Compound  Symmetry  Functional  Remark  Result  experiment
TiNb₇B₈S₈  P3m1  r2SCAN  -  magnetic moment 0.0 μ_B/atom  -
Cu₂As₄S₃Cl₂  P2₁/m  r2SCAN+rVV10  -  magnetic moment 0.0 μ_B/atom  -
LiCe₂N₃  Immm  r2SCAN+rVV10  -  magnetic moment 0.0 μ_B/atom  -
Nd₄Ni₂PbSb₃  Cmm2  r2SCAN  4f moments left out  magnetic moment 0.0 μ_B/atom  -
Hg₃In₂Ga₄S₁₂  I4̄  G₀W₀@r2SCAN  -  calculated QP gap at the G0W0 level 2.72 eV  -
Ti₂NiPt₅  Pmm2  r2SCAN  -  E_f -0.8 eV per atom  -
As/Ge(111) at +0.5% strain  -  VASP (PBE)  counted from the hydrogen-terminated face  induced surface stress 2.76 N/m  -
GdPd2Al3  P6/mmm  r2SCAN  -  atomic volume 18 Å³/atom  volume = 17.60 Å³/atom (diffraction)
BaAl2  Fd-3m  PBE  -  magnetic moment 0.0 μ_B/atom  -
YTaC₂  Pnma  r2SCAN  -  ρ 8.79 g/cm^3; energy relative to the most stable decomposition products 33 meV per atom; cohesive energy per atom 7.43 eV per atom; N(EF) 0.24 per eV per atom  -
LaIrGe₃  I4mm  r2SCAN+rVV10  -  atomic volume 20 Å³/atom  -
GaOCl  Pmmn  r2SCAN+rVV10  -  CBM effective mass 0.37 m0  -